Computed values

formula	symmetry	system	method	remark	result	measured
V5Te8	C2/m	-	r²SCAN	another defect is cheaper	minimum site-exchange energy of two unlike atoms 4.12 eV	-
LaPd<sub>4</sub>In<sub>2</sub>	I4/mmm	-	the RPA on formation and cohesion (on r2SCAN's orbitals)	from fcc In	compound formation energy from RPA total energies -0.72 eV atom⁻¹	-
ZnBe2S3	Fdd2	-	G₀W₀@r2SCAN (with r2SCAN's spin-orbit coupling added)	-	computed minimum direct band gap (G0W0+SOC) 4.72 eV; smallest vertical gap minus band gap by single-shot GW including spin-orbit effects 0.00 eV	-
Ti<sub>16</sub>O	P-3m1	NM calculation	r²SCAN	-	density ρ 4.64 g/cc; energy of cohesion 4.92 eV atom⁻¹; DOS at the Fermi level 0.777 per eV per atom	-
Pd<sub>4</sub>Zn(01-12)	R-3m	-	r²SCAN	-	γ<sub>surf</sub> 1.54 J/m2	-
Ir<sub>2</sub>NbAl	P4/mmm	-	r²SCAN	-	atomic volume 14.6 A^3/atom	-
Ca3Pt2	R-3	(10-11) surface	r²SCAN	-	E<sub>vac</sub> − E<sub>F</sub> 2.91 eV	-
MnAsS<sub>3</sub>	C2/m	-	r2SCAN+rVV10	-	net magnetic moment μ 0.00 μ_B/atom	-
PbLaCuS<sub>3</sub>	Pnma	-	r2SCAN+rVV10	-	net magnetic moment μ 0.00 μ_B/atom	-
Zr<sub>3</sub>Mn<sub>2</sub>Ga<sub>6</sub>(102)	Pmmn	-	r²SCAN	-	γ<sub>surf</sub> 1.58 J/m2	-
Th<sub>2</sub>Tl	I4/mcm	-	r²SCAN	-	computed VBM–CBM gap 0.00 eV	-
τ-Zr<sub>2</sub>Ni<sub>21</sub>B<sub>6</sub>	-	-	r²SCAN	-	atomic volume 10.0 A^3/atom	volume 10.35 Å³/atom (diffraction)